Calculated properties

When Se substituting for P (next to 2 Al and 2 In) in In4Al2N3P3 (Cm) (1 in 9) is calculated with DFT (PBEsol), the D(E) averaged from about 0.4 eV below to about 0.4 eV above E$_F$ is 0.088 states/eV per atom.
We ran DFT-LDA on N substituting for C (site 6 of 8) in Si3C4 (Imm2) (12.5% N) and found that its D(E) averaged from about 0.4 eV below to about 0.4 eV above E$_F$ is 0.056 states/eV per atom.
When the (010) ordered ScSe$_{0.8}$S$_{0.2}$ surface (Immm, no. 71) (10.7 Å thin film) is calculated with r2SCAN meta-GGA, the average distance from each atom to its closest neighbor is 2.661 Å, the z$_{max}$ − z$_{min}$ of the slab's atomic positions is 8.832 Å and the shortest interatomic distance is 2.549 Å.
We ran r2SCAN meta-GGA on VMn2Ga (Fm-3m) (remark: doubtful) and found that its unit-cell edge length a is 6.051 Å, its density is 6.910 g/cm³, its average distance from each atom to its closest neighbor is 2.620 Å and its Mn–neighbour distance averaged over the 8 closest atoms is 2.620 Å. When it is measured, a = 5.905 Å (L21, 298 K).
When Ni12 Ti1 (I4/mmm, no. 139) is calculated with DFT (PBEsol), the unit-cell edge length a is 7.945 Å and the c-axis lattice parameter is 4.565 Å.
When a tantalum substitutional on yttrium in tetragonal YSi$_2$ (1 out of 10) is calculated with HSE06 hybrid DFT (remark: doubtful: it includes the strain energy of another functional's geometry), the substitution energy is 2.94 eV.
We ran r²SCAN+rVV10 on Cl12 Ni1 Sc7 (R$\bar{3}$, no. 148) and found that its maximum local spin moment is 0.531 μ_B.
When a neutral N interstitial in Sc2GaAlN4 (I-4) (32-atom cell, from the pure elements) is calculated with GAM (remark: doubtful: it includes the strain energy of another functional's geometry), the E$_{form}$ is 2.85 eV.
We ran DFT-LDA on neutral interstitial gallium in ordered GaAs$_{0.125}$Sb$_{0.875}$ (Amm2, no. 38) (simulation box of 32 atoms) and found that its calculated HOMO-LUMO gap is 0.000 eV.
We ran r2SCAN meta-GGA on a neutral vacant tin site (next to 4 Au and 8 Pd) in Au6 Pd7 Sn3 (P4/mmm, no. 123) (simulation box of 32 atoms) and found that its D(E) averaged from about 0.4 eV below to about 0.4 eV above E$_F$ is 0.325 states/eV per atom.
We ran DFT (PBEsol) on Cs6Cd6SCl11Br6 (C2/m) (remark: doubtful) and found that its calculated widest band gap in the vicinity of the Fermi level is 0.479 eV.
We ran r²SCAN+rVV10 on a neutral vacant strontium site (6-fold site) in O6 Sn1 Sr4 (R$\bar{3}$c, no. 167) (simulation box of 44 atoms) and found that its total spin magnetic moment of the cell is 2 μ_B and its maximum local spin moment is 0.142 μ_B.
When the neutral carbon interstitial in Ag3 Au2 Y3 (P31m, no. 157) (simulation box of 24 atoms) is calculated with r2SCAN meta-GGA, the D(E) averaged from about 0.4 eV below to about 0.4 eV above E$_F$ is 0.524 states/eV per atom.
When Hg2Zn3SeTe4 (R3m) is calculated with HSE06 hybrid DFT, the E$_f$ is -0.49 eV per atom.
We ran DFT (PBEsol) on K substituting for Sr (12-fold site) in Sr3Pt4Ge2 (C2/m) (1 in 9) and found that its substitution energy is 1.86 eV.
When a neutral vacant carbon site (site 2 of 3) in C5 Hf6 O1 (C2/m, no. 12) (simulation box of 36 atoms) is calculated with r2SCAN meta-GGA, the D(E) averaged from about 0.4 eV below to about 0.4 eV above E$_F$ is 0.197 states/eV per atom.
We ran DFT (PBEsol) on Ta15BiGa8C8 (P3m1) and found that its unit-cell edge length a is 6.234 Å and its c-axis lattice parameter is 13.68 Å.
We ran HLE16 on ordered CuGa$_{0.5}$Al$_{0.5}$S$_2$ (Fmm2, no. 42) and found that its photon energy at which the absorption coefficient reaches 10 μm⁻¹ is 3.224 eV, its reflectance R at λ = 589 nm is 17.95 %, its index of refraction n for 589 nm light is 2.469, its Im(ñ) at 589 nm is 0.050, its index of refraction n for 193 nm light is 2.232 and its Im(ñ) at 193 nm is 1.629.
When a sheet of In2TeSe (P-3m1) (2 layers) is calculated with r²SCAN+D3(BJ), the CBM depth below vacuum is 4.47 eV.
We ran r²SCAN+SOC on a germanium substitutional on carbon in C1 Si11 (P3m1, no. 156) (1 out of 4) and found that its substitution energy is -2.65 eV.
We ran r2SCAN meta-GGA on a neutral vacant niobium site in Cl4 Cs2 I2 Nb1 (I4/mmm, no. 139) (simulation box of 36 atoms) and found that its mean radial shift ⟨Δr⟩ of the defect's first neighbours (negative if inward) is 0.487 Å and its maximum atomic displacement in the host lattice is 0.487 Å.
When Bi substituting for Hf (5-fold site) in Hf3S4Te2 (C2/m) (1 in 9) is calculated with rVV10 (remark: doubtful: the average over energy may be far from the value at the Fermi level itself, and can even change the other way), the D(E) averaged from about 0.4 eV below to about 0.4 eV above E$_F$ is 0.146 states/eV per atom.
When the (10-10) surface of KBiS2 (P-3m1) (10.5 Å film) is calculated with HLE17, the calculated minimum direct energy gap is 2.283 eV. In experiments on bulk KBiS2 (alloy, Fm-3m), the band gap is 1.23 eV (diffuse reflectance).
When Al substituting for Mo (site 2 of 2) in beta′-MoO3 (P21/c) (1 in 8) is calculated with DD-RSH-CAM, the calculated widest band gap in the vicinity of the Fermi level is 3.815 eV, the calculated HOMO-LUMO gap is 3.815 eV, the total spin magnetic moment of the cell is 3 μ_B and the maximum local spin moment is 0.889 μ_B. When undoped MoO3 (Pnma) is measured, the band gap is 2.9 eV (direct).